[r2SCAN meta-GGA] OsDy2B6 (Pbam) (remark: metallic, and in good metals electrons carry most of the heat): bulk over shear modulus = 1.09, longitudinal sound speed = 6.98 km/s, transverse sound speed = 4.48 km/s, mean sound speed = 4.92 km/s, Debye temperature = 665 K, minimum lattice thermal conductivity = 1.8 W/(m K)
[r2SCAN meta-GGA] SnZn2BaGe (I4mm): unscreened plasma energy of free electrons = 3.44 eV, least unscreened plasma energy over polarisations = 2.66 eV, lowest plasmon = 12.12 eV, sunlight absorbed by an opaque piece = 45 %, daylight through a 10 nm film = 19 %, width of hyperbolic range = 0.00 eV
[r²SCAN+rVV10] NpBe2RbCl8 (R-3): volume = 25 Å³/atom
[r2SCAN meta-GGA] orthorhombic LiBH4: hydrostatic bulk modulus = 13.6 GPa; vs lab value: bulk modulus = 14.5 GPa
[r2SCAN meta-GGA] RhCoHfMg (P4mm): mean Bader charge (Mg) = 1.57 e, mean Bader charge (Hf) = 1.49 e, mean Bader charge (Co) = -1.36 e, mean Bader charge (Rh) = -1.69 e
[r2SCAN meta-GGA] La3Rh2Zn4 (C2/m): plasma frequency = 3.57 eV, rms Fermi velocity = 4.03 ×10⁵ m/s, resistivity times mean free path = 16.8 ×10⁻¹⁶ Ω m², lowest plasma frequency = 2.98 eV, highest plasma frequency = 4.20 eV, resistivity times mean free path along best axis = 12.9 ×10⁻¹⁶ Ω m²
[r²SCAN+U+rVV10] FeN4H10S2O8 (P-1): bulk modulus = 45 GPa
[r²SCAN+U] MnP2O6 (C2/c): effective density of valence states at 300 K = 8.7e+20 per cm³, distance to the next valence band of its spin = 0.05 eV, distance to the valence top of the other spin = 0.06 eV
[r2SCAN meta-GGA] InPtPd (C2/m): shear modulus = 52.5 GPa, Young's modulus = 143 GPa, Poisson ratio = 0.36, density = 13.9 g/cm³, hydrostatic bulk modulus = 169 GPa, universal anisotropy index = 0.69
[r2SCAN meta-GGA] MgSeO4 (Cmcm): bulk over shear modulus = 1.45, longitudinal sound speed = 5.85 km/s, transverse sound speed = 3.50 km/s, mean sound speed = 3.88 km/s, Debye temperature = 503 K, minimum lattice thermal conductivity = 1.4 W/(m K)
[r2SCAN meta-GGA] Ag9Ni4La11 (Cmmm): field gradient Vzz (Ni) = 4.46 ×10²¹ V/m², field gradient's asymmetry (Ni) = 0.34, quadrupole coupling size (Ni) = 17.5 MHz, highest NQR line (Ni) = 8.90 MHz
[r2SCAN meta-GGA] Ba2MgAg3As4 (P-4m2): states at the Fermi level per eV per atom of its element (Ba 5d) = 0.11, states at the Fermi level per eV per atom of its element (Ag 4d) = 0.067, states at the Fermi level per eV per atom of its element (As 4s) = 0.017, states at the Fermi level per eV per atom of its element (As 4p) = 0.27